{"formula": "In₃Al₄P₇", "sg": "R3m, no. 160", "case": "under uniaxial strain of +3.6% in the [11̄00] direction, other dimensions fixed", "xc": "DFT-r2SCAN", "remark": "without LO-TO splitting", "highest phonon wavenumber at q = 0 (without LO–TO splitting) [cm^-1]": 458}
{"formula": "Cs₂SnH₆", "sg": "Fm3̄m, no. 225", "xc": "DFT-PBEsol", "hole effective mass (harmonic mean over directions) [m_e]": 1.195, "Hill shear modulus [GPa]": 7.37, "Hill Young's modulus E_H [GPa]": 18.94, "stiffness matrix element C11 [GPa]": 23.50, "stiffness matrix element C12 [GPa]": 10.34}
{"formula": "Nb2PdSi2", "sg": "Immm", "case": "-0.75% uniaxial strain along [100]", "xc": "DFT-HSE06", "D(E) averaged from about 0.2 eV below to about 0.2 eV above E_F [states/eV per atom]": 0.234, "E(ε) − E(0) [meV atom⁻¹]": 0.715, "uniaxial stress (+ tensile, − compressive) [GPa]": -1.901}
{"formula": "Ra₂LaMoO₆", "sg": "Fm3̄m, no. 225", "case": "under biaxial strain of -0.5% in the (001) plane", "xc": "SCAN+rVV10", "D(E) averaged from about 0.2 eV below to about 0.2 eV above E_F [states/eV per atom]": 0.397, "E(ε) − E(0) [meV atom⁻¹]": 0.873, "mean in-plane stress (negative in compression) [GPa]": -1.512}
{"formula": "KCoTe₂", "sg": "R3m, no. 160", "case": "with the lattice vectors of KCoSe₂", "xc": "DFT-PBEsol", "D(E) averaged from about 0.2 eV below to about 0.2 eV above E_F [states/eV per atom]": 0.399, "mean Fermi velocity ⟨v_F⟩ [10⁵ m/s]": 2.383}
{"formula": "ZrMo2Si6", "sg": "C222", "xc": "MS1", "cell volume per atom [Å3/atom]": 14.3}
{"formula": "MgNi₂AsP", "sg": "Fmm2, no. 42", "xc": "PET-OMat-S (machine-learned potential)", "highest Γ-point phonon frequency of the simulation cell [cm^-1]": 373.8}
{"formula": "Mg₃Zr₂TiN₆", "sg": "C2/m, no. 12", "xc": "DFT-r2SCAN", "remark": "doubtful", "electron effective mass [m_e]": 0.42}
{"formula": "NbAl", "sg": "P4/nmm, no. 129", "xc": "BLYP", "cell volume per atom [Å3/atom]": 18.1}
{"formula": "BaCa₂SeO₆", "sg": "R3̄, no. 148", "case": "under biaxial strain of +2% in the (0001) plane", "xc": "PBE0", "calculated minimum direct band gap [eV]": 5.521, "E(ε) − E(0) [meV atom⁻¹]": 8.217, "mean in-plane stress (negative in compression) [GPa]": 4.475}
{"formula": "IrRh", "sg": "P4/mmm, no. 123", "xc": "vdW-DF", "ρλ perpendicular to the c-axis [10⁻¹⁶ Ω m²]": 3.711, "ρλ along the c-axis [10⁻¹⁶ Ω m²]": 3.972}
{"formula": "Ca₂BiSbO₆", "sg": "C2/m, no. 12", "xc": "DFT-HSE06", "density ρ [g cm⁻³]": 6.057, "⟨d_NN⟩ [Å]": 2.088, "unit-cell parameter a [Å]": 9.908, "b lattice parameter [Å]": 5.853, "c lattice constant [Å]": 5.757, "β (conventional cell) [degrees]": 123.6}
{"formula": "NaInSe2", "sg": "C2", "xc": "DFT-PBEsol", "cell volume per atom [Å3/atom]": 26.0, "experiment": "NaInSe2 (R-3m): volume = 23.79 Å³/atom (diffraction)"}
{"formula": "WMo₆", "sg": "R3̄m, no. 166", "xc": "DFT-PBEsol", "cell volume per atom [Å3/atom]": 15.4}
{"formula": "Cd₂SiO₄", "sg": "C2/m, no. 12", "xc": "DFT-r2SCAN", "calculated minimum direct band gap [eV]": 1.485}
{"formula": "GaAlS2Se", "sg": "Cm", "case": "-2.4% uniaxial strain along [010]", "xc": "DD-PBE0", "calculated band gap E_g [eV]": 3.11}